Simulation summary

PBE run on rhombohedral lithium metaniobate in R-3c, rhombohedral, at 16 GPa finished: mean atomic volume = 10 Å^3/atom [experiment: LiNbO3 (R-3c) at ambient pressure: volume 10.29 Å³/atom (diffraction)]